DFT results

HgBaBO3 (C2/m); HSE06+D3; formation enthalpy: -2.20 eV/atom
LuNa3Sb2F12 (Pc); DFT (r2SCAN); formation enthalpy: -3.07 eV/atom
PrHF2 (I4/mmm); DFT (r2SCAN); formation enthalpy: -3.02 eV/atom
TlNaK (Cmcm); DFT (r2SCAN); formation enthalpy: -0.08 eV/atom
FrUTaO6 (P21); DFT-PBEsol; formation enthalpy: -2.88 eV/atom
SnIn4 (P3m1); r²SCAN+rVV10; formation enthalpy: 0.04 eV/atom
VRbCl6 (F-43m); r²SCAN+rVV10; formation enthalpy: -1.54 eV/atom
CuI (Cmme); r²SCAN+D4; formation enthalpy: -0.16 eV/atom; vs experiment: CuI (F-43m): formation enthalpy -67.8 kJ/mol (298.15 K)
TiLiO2 (I41/amd); DFT (r2SCAN); formation enthalpy: -2.87 eV/atom
MgY2Te4 (P2/m); r²SCAN+rVV10; formation enthalpy: -1.45 eV/atom
orthorhombic CaZrO3 (Pnma); hybrid DFT (HSE06); formation enthalpy: -3.42 eV/atom; vs experiment: formation enthalpy -1767 kJ/mol (298 K, Kubaschewski's thermochemical tables)
PtPdTe2 (R3m); vdW-DF-cx; formation enthalpy: -0.28 eV/atom